SbGaS2Te (space group Imm2), at 2 GPa; DFT-PBEsol; V/N 26.6 A^3/atom
Hg₆CdSe₂Te₅ (space group R3m); DFT-PBE; V/N 35.0 A^3/atom
Co2Al5 (space group P63/mmc), +1.6% biaxial strain in the (0001) plane; DFT-PBEsol; V/N 13.8 A^3/atom [observed: unstrained Co2Al5 (P63/mmc): volume 13.67 Å³/atom (diffraction)]
Pb2Sn8Se5Te5 (space group Cm), -0.8% biaxial strain in the (001) plane; DFT-PBEsol; V/N 28.9 A^3/atom
Ru4Pt2NiAl7 (space group P4mm), at 4 GPa; PET-OMat-S (machine-learned potential); V/N 13.4 A^3/atom
V₅O₁₂ (space group C2); CHGNet 0.3.0 (machine-learned potential); V/N 14.9 A^3/atom
InLi (space group Pm3̄m); revPBE; V/N 20.5 A^3/atom [observed: InLi (Fd-3m): volume 19.53 Å³/atom (diffraction)]
SC16 GaAs; PBEsol+D3(BJ); V/N 20.1 A^3/atom [observed: GaAs (F-43m): volume 22.59 Å³/atom (diffraction)]
ZnCu₂O₄ (space group I4₁/amd), -1.5% biaxial strain in the (100) plane; DFT-PBEsol; V/N 10.7 A^3/atom
pyrite-type SiO2 (space group Pa-3); DFT (LDA); V/N 7.2 A^3/atom [observed: SiO2 (P3121): volume 12.58 Å³/atom (diffraction)]
In2Al3Sb5 (space group R3m); RPBE; V/N 33.5 A^3/atom
SiGe (space group Imm2); PET-MAD-S 1.6 (machine-learned potential); V/N 21.4 A^3/atom
SnSiGe₂O₈ (space group P1̄), +1% biaxial strain in the (001) plane; SevenNet-0 (machine-learned potential); V/N 10.1 A^3/atom
cubic TiH₂, -0.75% biaxial strain in the (110) plane; DFT-r2SCAN; V/N 7.2 A^3/atom [observed: unstrained TiH2 (Fm-3m): volume 7.42 Å³/atom (diffraction)]
hexagonal Co₂Ge; DFT-PBE; V/N 11.6 A^3/atom
CdMgHF₃ (space group Cmcm), at 3 GPa; DFT-PBEsol; V/N 12.0 A^3/atom